Calculated properties

crystal & space group & system & observed & functional & remark & result \\
\hline
MoVS$_{3}$Se & P3m1 & - & - & r²SCAN+rVV10 & - & calculated band gap 0.00 eV \\
cobalt distannide & I4/mcm & +3% biaxial strain in the (001) plane, other dimensions held & - & PET-OMat-S (machine-learned potential) & - & lowest optical phonon at the zone centre (negative if imaginary) 87.19 cm⁻¹ \\
LuScTaNbO8 & P2 & +1.5% biaxial strain in the (010) plane & - & DFT-PBEsol & - & energy relative to the unstrained cell 4.958 meV/atom; mean in-plane stress, positive in tension 4.662 GPa \\
Pb$_{3}$P$_{2}$O$_{8}$ & C2 & - & Pb3P2O8 (C2/c): formation enthalpy = -620.3 kcal/mol (single crystal, 298 K) & DFT (r2SCAN) & doubtful: it includes the strain energy of another functional's geometry & formation energy -2.11 eV per atom \\
Ti$_{2}$SiGe & Pmmm & -1.5% biaxial strain in the (001) plane & - & DFT-PBEsol & - & volume 14.7 Å³ per atom \\
mercury chromium sulfide & Fd$\bar{3}$m & - & a = 10.206 Å (spinel), density = 5.32 g/cm³ (spinel) & DFT-PBEsol & - & lattice constant a 10.17 Å; density 5.469 g/cm³; mean distance to the nearest neighbour 2.400 Å; shortest distance from S to its first shell of neighbours 2.384 Å; longest distance from S to its first shell of neighbours 2.497 Å \\
3R-tungsten disulfide & R3m & - & volume = 17.74 Å³/atom (diffraction) & rev-vdW-DF2 & - & volume 18.0 Å³ per atom \\
TaYPb$_{2}$F$_{12}$ & C222 & - & - & DFT-PBEsol & - & density 6.585 g/cm³; mean distance to the nearest neighbour 2.108 Å; lattice constant a 7.588 Å; lattice constant b 11.20 Å; lattice constant c 5.413 Å; mean distance from the Pb site to its 10 nearest neighbours 2.696 Å \\
Zn$_{2}$CdMgO$_{4}$ & Amm2 & - & - & DFT-PBEsol & - & longest distance from Cd to its first shell of neighbours 2.224 Å \\
Ca$_{4}$Cl$_{5}$F$_{3}$ & P$\bar{4}$3m & - & - & DFT (r2SCAN) & doubtful & hole mass (harmonic mean over directions) 1.047 m_e \\
NbBiLi$_{2}$O$_{6}$ & R$\bar{3}$ & - & - & PET-OMat-S (machine-learned potential) & - & lowest optical phonon at the zone centre (negative if imaginary) 118.3 cm⁻¹ \\
RhNb$_{3}$ & Pm$\bar{3}$n & +1.6% biaxial strain in the (001) plane, other dimensions held & - & DFT-PBEsol & - & mean distance to the nearest neighbour 2.650 Å; shortest distance from Nb to its first shell of neighbours 2.552 Å; longest distance from Nb to its first shell of neighbours 3.168 Å \\
Al2PSb & P3m1 & -1% uniaxial strain along [11-20] & - & GW (G₀W₀@PBE) & - & calculated band gap 1.03 eV \\
SnSi$_{3}$O$_{8}$ & P2/m & +5.4% shear strain between [010] and [100] & - & DFT-PBEsol & - & energy relative to the unstrained cell 13.44 meV/atom; shear stress 8.928 GPa \\
MoWTe$_{4}$ & C2/m & -0.8% uniaxial strain along [001] & - & rev-vdW-DF2 & - & longest distance from Mo to its first shell of neighbours 2.732 Å; mean transverse strain 0.158 % \\
Ru$_{6}$Ta$_{5}$Ti & P2/m & at 12 GPa & - & DFT (r2SCAN) & - & lattice constant a 5.342 Å; lattice constant b 4.299 Å; lattice constant c 7.838 Å; density 14.46 g/cm³; mean distance to the nearest neighbour 2.607 Å; shortest distance from Ta to its first shell of neighbours 2.592 Å \\